Calculated properties

- tetragonal AGS, under an applied pressure of 2 GPa: PBEsol mean atomic volume 20.4 Å3/atom; vs lab value: AgGaS2 (I-42d) at ambient pressure: volume = 21.15 Å³/atom (diffraction)
- PbBi₆Se₁₀ (R3̄m): PBE+D3(BJ) (remark: doubtful: the gap is so narrow that the bands may be inverted) m_e* 0.12 m₀
- alpha-caesium chloride, under an applied pressure of 1.5 GPa: LDA average ε_∞ 3.290, long-wavelength refractive index n_∞ averaged over polarisation directions 1.814, birefringence (n_e − n_o) 0.000; vs lab value: CsCl (Pm-3m) at ambient pressure: electronic permittivity = 2.62 (optical frequencies); CsCl (cubic, Pm-3m) at ambient pressure: refractive index = 1.606 (single crystal, at 10000 nm, 298 K)
- TaN (P63mc): WC density of states N(E) averaged over approximately E_F ± 0.2 eV 0.211 states/eV per atom, average Fermi velocity 3.258 10⁵ m/s
- Ga₆SeS₅ (Cm), ε_biax = +3% in the (100) plane: PBE+D3(BJ) (remark: doubtful) total energy per atom referenced to zero strain 7.449 meV atom⁻¹
- iron monoaluminide (Pm3̄m): PBEsol density of states N(E) averaged over approximately E_F ± 0.2 eV 1.075 states/eV per atom, average Fermi velocity 3.248 10⁵ m/s, spin polarization near the Fermi level -72.15 %, maximum spin magnetic moment on a single atom 0.689 μB, direction-averaged ω_p 5.906 eV, direction-averaged ρλ 5.949 10⁻¹⁶ Ω m²; vs lab value: ordered moment = 0 μB (for Fe)
- Pb₂ZnSTe₂ (P3m1): PET-OMat-S (machine-learned potential) mean atomic volume 36.0 Å3/atom
- ZrW₂N₃ (P3̄m1): PBEsol mean atomic volume 10.5 Å3/atom